Simulation summary

Crystal & Symmetry & System & Method & Remark & Result & lab value \\
\hline
silicon(IV) oxide & I-42d & +2% axial strain in the [110] direction & hybrid DFT (HSE06) & - & calculated smallest direct gap 7.496 eV & unstrained SiO2 (P42/mnm): optical gap 8.75 eV (single crystal, 290 K, optical absorption threshold) \\
In3Al2PAs4 & R3m & - & hybrid DFT (HSE06) & - & formation energy -0.44 eV/atom & - \\
Ga2SSe2 & Cm & - & DFT (PBEsol) & without LO-TO splitting & highest zone-center phonon frequency 325 cm-1 & - \\
PdPbF6 & R-3 & - & DFT (r2SCAN) & - & static dielectric constant 10.2 & - \\
NiCu5 & P2/m & - & HISS & - & density of states within about 0.2 eV of the Fermi level 0.234 states/eV per atom & - \\
ordered Ga0.5Al0.5Sb & R3m & +2.4% biaxial strain in (0001), no Poisson relaxation & WC & - & energy relative to the unstrained cell 12.04 meV/atom; mean in-plane stress, positive in tension 2.787 GPa & - \\
CsKNa2Te2 & P-3m1 & - & hybrid DFT (HSE06) & - & calculated smallest direct gap 2.811 eV & - \\
SrCaAu2Ga2 & P-3m1 & - & r2SCAN+SOC & - & density of states within about 0.2 eV of the Fermi level 0.498 states/eV per atom & - \\
Sc6Al2CN & Fm-3m & +2.4% axial strain in the [111] direction & DFT (PBEsol) & - & phonon-limited resistivity at 300 K 22.9 μΩ cm & - \\
LiAgGeO3 & P212121 & - & r2SCAN+D3(BJ) & - & mean electron effective mass 0.44 m_e & - \\
MgAgSe2O6 & C2/m & +2.4% axial strain in the [100] direction & DFT (r2SCAN) & - & lattice constant a 8.537 Å; lattice constant b 5.426 Å; lattice constant c 6.436 Å; density 4.311 g/cm³; mean distance to the nearest neighbour 1.769 Å; shortest distance from Mg to its first shell of neighbours 2.030 Å & - \\
Al2AsSb & P3m1 & -1% biaxial strain in the (0001) plane & r2SCAN+rVV10 & - & volume 25.5 Å³/atom & - \\
AgCu3In2 & P3m1 & - & PET-OMat-S (machine-learned potential) & - & elastic constant C11 98.54 GPa; elastic constant C12 111.1 GPa; elastic constant C13 14.82 GPa; elastic constant C33 185.1 GPa; elastic constant C44 22.50 GPa & - \\
TiTaN & P4/mmm & - & HISS & - & calculated band gap 0.00 eV & - \\
Ti3NbC3N & Amm2 & - & SevenNet-l3i5 (machine-learned potential) & - & lowest optical phonon at the zone centre (negative if imaginary) 162.6 cm⁻¹ & - \\
Ac4N2Te3 & C2/m & - & DFT (PBEsol) & - & formation energy -1.53 eV/atom & - \\
ordered Rb1.75Li0.25O & P-43m & - & MGGAC & - & hole mass (harmonic mean over directions) 3.637 m_e & - \\
HfZrZn & P6_3/mmc & constrained to the HfZrAl lattice & WC & - & density of states within about 0.2 eV of the Fermi level 1.350 states/eV per atom & - \\
RhPb2 & I4/mcm & constrained to the RhSn2 lattice & PET-OMAD-S (machine-learned potential) & - & lowest optical phonon at the zone centre (negative if imaginary) 69.48 cm⁻¹ & - \\
Al3AsSb2 & P-3m1 & - & hybrid DFT (HSE06) & doubtful: it includes the strain energy of another functional's geometry & formation energy -0.08 eV/atom & - \\
Os2AlInO8 & P-1 & - & DFT (PBEsol) & - & net magnetic moment 0.09 μB/atom & - \\
ordered Hg0.5Zn0.5S & Cm & - & DFT (PBEsol) & - & mean electron effective mass 0.07 m_e & - \\
ScCd3AlO6 & R3m & - & MACE-MPA-0 (machine-learned potential) & - & formation energy -2.11 eV/atom & - \\
chromous sulfide & P6_3/mmc & - & hybrid DFT (HSE06) & not the ground state & density of states within about 0.2 eV of the Fermi level 0.272 states/eV per atom; spin polarisation near the Fermi level 99.99 %; largest spin moment on one atom 3.807 μB & CrS (monoclinic, C2/c): ordered moment 3.4 μB (for Cr, neutron diffraction) \\
Hf4ZnC2P & P-6m2 & - & DFT (PBEsol) & - & elastic constant C33 235.9 GPa; elastic constant C44 68.04 GPa; Poisson's ratio (Hill average) 0.272; longitudinal speed of sound in a polycrystal 4.788 km/s; transverse speed of sound in a polycrystal 2.680 km/s; elastic Debye temperature 357.0 K & - \\
Ba2SrMg6N6 & P-31m & - & DFT (PBEsol) & - & mean electronic relative permittivity 6.824; mean lattice thermal conductivity at 300 K 4.026 W/(m K); lattice thermal conductivity across the c axis at 300 K 4.690 W/(m K); lattice thermal conductivity along the c axis at 300 K 2.697 W/(m K); mean lattice thermal conductivity at 300 K with a single isotope of each element 4.065 W/(m K); long-wavelength refractive index (mean over directions) 2.612 & - \\
8H-carborundum & - & at a pressure of 5 GPa & GFN1-xTB (tight binding) & - & calculated smallest direct gap 2.845 eV & SiC (cubic, F-43m) at ambient pressure: smallest direct gap 6.0 eV (300 K) \\
Ga2Al2As3P & Cmm2 & - & DFT (PBEsol) & - & shear modulus (Hill average) 42.93 GPa; Young's modulus (Hill average) 108.0 GPa; Poisson's ratio (Hill average) 0.258; Vickers hardness (empirical estimate) 6.482 GPa; longitudinal speed of sound in a polycrystal 5.593 km/s & - \\
dimagnesium iron hexahydride & Fm-3m & - & DFT (LDA) & doubtful & hole mass (harmonic mean over directions) 6.806 m_e & - \\
TiPtTe4 & P-3m1 & - & rVV10 & - & density of states within about 0.2 eV of the Fermi level 0.505 states/eV per atom & - \\
ScInS2 & R3m & - & hybrid DFT (HSE06) & - & calculated smallest direct gap 2.217 eV & - \\
Hf4AlSiC2 & P-6m2 & - & DFT (PBEsol) & without LO-TO splitting & highest zone-center phonon frequency 603 cm-1 & - \\